First-principles data

* V2GaN (P63/mmc): PET-MAD-S 1.6 (machine-learned potential) (remark: doubtful: it relaxed to a cell whose proportions differ from the given one's by over 8%) average volume per atom 11.3 A^3/atom
* CoCuAl2 intermetallic (P21): PET-OMat-S (machine-learned potential) average volume per atom 12.7 A^3/atom
* Mg2SeSO2 (R3m), 1 + 1 superlattice: MACE-MPA-0 (machine-learned potential) average volume per atom 15.1 A^3/atom
* MnFeCoNi2 intermetallic (Pm), 1 + 1 superlattice: MEAM (force field) average volume per atom 11.4 A^3/atom
* titanium tantalum silicide (TiTaSi4) (F222): PBE average volume per atom 14.4 A^3/atom
* Li2TaNbO6 (R3), 1 + 1 superlattice: PET-MAD-S 1.6 (machine-learned potential) average volume per atom 10.5 A^3/atom
* Sn2SiGeC4 (P-4m2), 1 + 1 superlattice: PET-MAD-S 1.6 (machine-learned potential) average volume per atom 13.5 A^3/atom
* ordered Mg0.5Cd0.25Zn0.25Se (C2/m): r2SCAN average volume per atom 20.7 A^3/atom
* TiNbCuRuAl4 (Pmm2), 1 + 1 superlattice: PBE average volume per atom 15.2 A^3/atom
* NbMoSe2S2 (Cm), 1 + 1 superlattice: r²SCAN+D3(BJ) average volume per atom 19.6 A^3/atom
* AlBNP (P-6m2): PET-OMat-S+D3(BJ) (machine-learned potential) average volume per atom 14.0 A^3/atom
* AgAu intermetallic (P4/nmm), 2 + 2 superlattice: MACE-MPA-0 (machine-learned potential) average volume per atom 18.0 A^3/atom
* ordered Si0.5Ge0.5C3 (P-4m2), 1 + 1 superlattice: r2SCAN average volume per atom 8.3 A^3/atom
* Cu: vdW-DF-cx average volume per atom 11.4 A^3/atom; vs experiment: volume 11.58 Å³/atom (diffraction)
* ordered In0.5Ga0.5Sb0.75P0.25 (P-42m), 2 + 2 superlattice: r2SCAN average volume per atom 29.5 A^3/atom
* PbSnSTe (R3m): PET-MAD-S 1.6 (machine-learned potential) average volume per atom 29.8 A^3/atom
* CdHgSSe (R3m): Stillinger-Weber (force field) average volume per atom 26.4 A^3/atom
* Be8Cu2MgCd (P-4m2), 1 + 1 superlattice: SevenNet-0 (machine-learned potential) average volume per atom 10.3 A^3/atom
* MnFeC2O6 (R-3), 1 + 1 superlattice: PBEsol (remark: not the ground state) average volume per atom 9.8 A^3/atom
* AlInGaP2As (Pmm2), 1 + 1 superlattice: MS2 average volume per atom 22.9 A^3/atom
* WSeS (R3m), 4 + 4 superlattice: PET-OMat-S+D3(BJ) (machine-learned potential) average volume per atom 18.8 A^3/atom
* SrGa2 intermetallic (I41/amd): PBE average volume per atom 25.8 A^3/atom
* NbPbSi2C2Sn2 (Pm), 1 + 1 superlattice: PBEsol average volume per atom 17.5 A^3/atom
* chalcopyrite ZnGeP2: r2SCAN average volume per atom 19.9 A^3/atom; vs experiment: volume 20.05 Å³/atom (diffraction)